SrK₄Se₂F₂ (space group P4/mmm), uniaxial strain ∥ [001]: +2.4%
functional: PBE0@PBE
calculated minimum direct band gap: 2.984 eV

CdBi₂S₄ (space group I-42d), P = 8 GPa
functional: LDA
mean atomic volume: 20 Å³ per atom

SnPbSc₂O₆ (space group R3)
functional: PBE
mean atomic volume: 13 Å³ per atom

HgZnTe2 (space group P3m1)
functional: LDA
D_calc: 7.131 g cm⁻³
mean nearest-neighbour distance: 2.673 Å
unit-cell parameter a: 4.402 Å
cell length c: 36.16 Å
mean distance between the tellurium site and the 4 closest atoms: 2.704 Å

Co₇Y₃B₂ (space group P6₃/mmc)
functional: PBE
net magnetization: 0.3 μ_B/atom

BiSbTe₃, two-dimensional structure, biaxial in-plane strain ε = +3.2%
functional: PBE
calculated band gap: 0.5 eV

AlNiPtAs (space group Pmn2₁)
functional: PBEsol
calculated band gap: 0.0 eV

MgBe₃S₂Te₂ (space group R3m)
functional: PBE
softest optical mode frequency at q = 0 (negative if unstable): 56.49 cm^-1
mean high-frequency relative permittivity: 6.009

zirconium(IV) silicate (space group C2/m)
functional: PBEsol
mean distance between the zirconium site and the 6 closest atoms: 2.104 Å

Pt₂Ir (space group Immm)
functional: PET-OMat-S (machine-learned potential)
E_form: 0.1 eV/atom

face-centered cubic platinum
functional: PBE
mean atomic volume: 16 Å³ per atom
measured: volume = 15.09 Å³/atom (diffraction)

AlBiS₃ (space group R3c)
functional: PBE0@PBE
calculated minimum direct band gap: 3.205 eV

W₃HfSi₄ (space group Pmm2)
functional: PBEsol
mean atomic volume: 15 Å³ per atom

cubic PbHfO3 (space group Pm-3m)
functional: PW91
electron band mass: 0.28 m0

ordered Sn₀.₅Ge₀.₁₂₅Si₀.₃₇₅ (space group Pmm2), biaxially strained by -2.4% in the (010) plane
functional: GFN1-xTB (tight binding)
ΔE vs. the undeformed cell: 8.937 meV per atom
average of the two in-plane principal stresses (tension taken as positive): -1.669 GPa

ordered K₀.₅Li₀.₅Te (space group P6₃/mmc), P = 6 GPa
functional: r²SCAN
softest optical mode frequency at q = 0 (negative if unstable): -39.03 cm^-1